Compound, Symmetry, System, Theory, Remark, Result, experimental value
In7As6Sb, P1, "S dopant on an As site (S_{As}) (site 5 of 6), 1 of 12 replaced", HSE, -, theoretical HOMO-LUMO gap 0.000 eV, -
BaAgSF (100), P4/nmm, d_slab = 16.8 Å, HISS, -, theoretical E_gap 2.8 eV, -
Zn7S4Te3, R3m, "neutral interstitial Cu atom (Cu_{i}), 42-atom supercell, elemental reference states", DFT-LDA, doubtful: it includes the strain energy of another functional's geometry, ΔEf 2.1 eV, -
Er2Si2O7, C2/m, -, rigid-ion Morse (force field), -, V/N 13 Å³ per atom, Er2Si2O7 (P21/c): volume = 12.69 Å³/atom (diffraction)
BaSr2RuSb2O6, P3m1, -, r²SCAN, -, V/N 16 Å³ per atom, -
Ta4WMo, P4/mmm, "(110) surface, 9.1 Å film", N12, -, theoretical E_gap 0.0 eV, -
Bi2SSe2, C2/m, "Ge dopant on a Bi site (Ge_{Bi}), 1 of 14 replaced", HSE, doubtful, theoretical widest DOS gap near the Fermi level EF 0.418 eV, -
Mg4TeS3O16, P-43m, -, SCAN0, -, theoretical E_gap 6.7 eV, -
cubic CdSe (110), F-43m, d_slab = 10.8 Å, r²SCAN, -, surface energy σ 0.4 J/m², -
HfZr3Sb2As2, P3m1, -, r2SCAN+SOC, -, electronic DOS in a window of about ±0.4 eV centered on the Fermi energy 0.308 states/eV per atom, -
BiSbSTe2, Cm, "sheet, 2 layers", HSE06@PBE, doubtful, electron affinity χ 3.9 eV, -
TaW3Mo8 (001), Immm, d_slab = 4.7 Å, GGA-PBEsol, doubtful, electronic DOS in a window of about ±0.2 eV centered on the Fermi energy 2.002 states/eV per atom, -
La2NiPtO6, P21/c, "neutral La vacancy, 40-atom cell", HSE, -, theoretical widest DOS gap near the Fermi level EF 1.905 eV; theoretical HOMO-LUMO gap 0.486 eV; net spin magnetisation per cell 5 μ_B; largest single-site spin moment (m_max) 1.681 μ_B, -
Mn2ZnC, P63/mmc, -, HSE, -, magnetic moment 1.4 μB per atom, -
Mg6La2Si3, P31m, "neutral Si-on-Mg antisite (7-fold site), 66-atom cell", SG4, -, electronic DOS in a window of about ±0.4 eV centered on the Fermi energy 0.267 states/eV per atom, -
Mg6BiSbN, F-43m, -, r2SCAN-L, -, V/N 20 Å³ per atom, -
CoPTe (010), Pca21, d_slab = 5.8 Å, MACE-MPA-0 (machine-learned potential), -, surface energy σ 0.5 J/m², -
HgZn3STe3 (11-20), P3m1, d_slab = 4.2 Å, r²SCAN, -, electron affinity χ 3.1 eV, -
TiIrO4, I41md, -, r2SCAN+D3(BJ), -, enthalpy of formation -2.1 eV atom⁻¹, -
Nb5Mo4, P-3m1, -, GGA-PBEsol, without LO-TO splitting, top zone-centre optical mode 249 cm-1, -
Ti2SnN, -, "(11-20) film, about 8 Å thick (on the ordered crystal's own axes)", vdW-DF-cx, -, work function φ 3.3 eV, -
FeBiO4 (110), I41md, d_slab = 7.3 Å, r²SCAN, -, magnetic moment 0.5 μB per atom, -
Si7GeSn6, Imm2, -, HSE, -, theoretical widest DOS gap near the Fermi level EF 0.344 eV; theoretical HOMO-LUMO gap 0.344 eV, -
Mo3ReS5Se3, Cm, -, vdW-DF2, -, electronic DOS in a window of about ±0.4 eV centered on the Fermi energy 0.269 states/eV per atom, -